DFT results

According to optB88-vdW, tetragonal TiZrInGa [P4mm] has a density of states within about 0.2 eV of the Fermi level of 0.744 states/eV per atom and a mean Fermi velocity of 3.485 10⁵ m/s. According to PET-MAD-S 1.6 (machine-learned potential), orthorhombic Ca2BiInS5 [Cmc21] (remark: without LO-TO splitting) has a top optical phonon of 372 cm-1. According to r²SCAN+SOC, rhombohedral AcGaF6 [R-3m] (external pressure of 16 GPa) has a calculated smallest direct gap of 7.959 eV. According to PBEsol, hexagonal MoNi3 [P63/mmc] has a phonon-limited resistivity at 300 K of 30 μΩ cm. According to PET-OMat-S (machine-learned potential), rhombohedral CrTiCN [R3m] (external pressure of 7.5 GPa) has a volume of 9 Å³/atom. At the HISS level, tetragonal CaPtSiGe2 [I4mm] (+2.4% equibiaxial strain in (110)) (remark: without LO-TO splitting) shows a top optical phonon of 354 cm-1. At the r²SCAN level, trigonal TaNb3C2Sb2 [P3m1] (remark: without LO-TO splitting) shows a top optical phonon of 599 cm-1. According to r²SCAN+SOC, hexagonal NdHI2 [P63/mmc] (sheared by +2.25% between the [11-20] and [0001] axes) has a net moment of 0.7 μB/atom. According to MACE-MPA-0 (machine-learned potential), rhombohedral Ba3Ta2O8 [R-3m] has a volume of 18 Å³/atom. At the PBEsol level, rhombohedral CsNa2Au3Bi2 [R-3m] (remark: doubtful: it relaxed to a cell whose proportions differ from the given one's by over 8%; without LO-TO splitting) shows a top optical phonon of 169 cm-1. According to HSE06, hexagonal BaNi2Cu3 [P6/mmm] has a calculated band gap of 0.0 eV. At the PBEsol level, Au2HgTe2 [Pmmn] shows a lowest optical phonon at the zone centre (negative if imaginary) of 14.42 cm⁻¹. According to HSE06, tetragonal GaBi [P4/nmm] (in the unit cell of InBi) has a calculated band gap of 0.0 eV. According to PBEsol, trigonal ScInAlN3 [P-3m1] has a bulk modulus of 213 GPa. At the optB88-vdW level, rhombohedral Sr3GeN3 [R-3] shows a mean electron mass of 0.96 m_e. At the CAM-B3LYP level, orthorhombic Zn2SnO4 [Cmmm] shows a calculated smallest direct gap of 5.692 eV. According to HSE06, Zr2GaSb3 [P-4m2] has an energy of formation of -0.7 eV/atom. At the PBEsol level, cubic ordered HgTe0.75Se0.25 [P-43m] shows a density of 7.941 g/cm³, a mean distance to the nearest neighbour of 2.736 Å, a lattice constant a of 6.418 Å, a mean distance from Te to its 4 nearest neighbours of 2.809 Å and a mean distance from Se to its 4 nearest neighbours of 2.693 Å. At the rMS-RPBEl level, orthorhombic Hf2TaSi6 [C222] shows a density of states within about 0.2 eV of the Fermi level of 0.261 states/eV per atom. According to HSE06+D3(BJ), trigonal HgB2C8P8 [P-3m1] has a calculated band gap of 1.1 eV. According to HSE06, Fe2InB2 [Cmmm] (on the lattice of Fe2AlB2) (remark: without LO-TO splitting) has a top optical phonon of 1003 cm-1. According to PET-OMAD-S (machine-learned potential), tetragonal ordered In0.5Ga0.5Sb [P4/nmm] (remark: doubtful: the cell is unstable against strain in DFT) has an elastic constant C44 of 13.07 GPa, a Poisson's ratio (Hill average) of 0.345, a longitudinal speed of sound in a polycrystal of 3.098 km/s, a transverse speed of sound in a polycrystal of 1.508 km/s and an elastic Debye temperature of 172.2 K. At the LDA level, rhombohedral LaLuFe2O6 [R32] (remark: doubtful: it includes the strain energy of another functional's geometry) shows an energy of formation of -2.6 eV/atom. At the r²SCAN level, tetragonal WPt3 [I4/mmm] (external pressure of 5 GPa) (remark: without LO-TO splitting) shows a top optical phonon of 189 cm-1. At the HISS level, tetragonal IrIn6 [P4/mmm] (external pressure of 4 GPa) shows a lowest optical phonon at the zone centre (negative if imaginary) of 34.79 cm⁻¹. According to r²SCAN, orthorhombic MgMn2Hg2Te5 [Imm2] (remark: not the ground state) has an energy of formation of -0.5 eV/atom. At the MACE-MPA-0+D3(BJ) (machine-learned potential) level, tetragonal AlNbO4 [I-4m2] shows a shear modulus (Hill average) of 59.18 GPa, a Young's modulus (Hill average) of 159.0 GPa, an elastic constant C11 of 314.6 GPa, an elastic constant C12 of 139.8 GPa, an elastic constant C13 of 127.3 GPa and an elastic constant C33 of 179.8 GPa. At the r²SCAN level, trigonal YCu3Sb2 [P-3m1] shows a calculated band gap of 0.0 eV. At the PET-OMat-S (machine-learned potential) level, AlB2-type LuB2 [P6/mmm] shows a volume of 11 Å³/atom. Measurements on LuB2 (P6/mmm) find a volume of 11.26 Å³/atom (diffraction). According to PBEsol, TiNi2Al [Fm-3m] has a lowest optical phonon at the zone centre (negative if imaginary) of 117.5 cm⁻¹. At the PBEsol level, tetragonal Nb5Ag [P4/mmm] (in the unit cell of Nb5Cu) (remark: without LO-TO splitting) shows a top optical phonon of 248 cm-1. According to revPBE0, monoclinic Mg3Zn3S2Se4 [Cm] (ε_[010] = +2%, uniaxial) has a calculated band gap of 3.7 eV.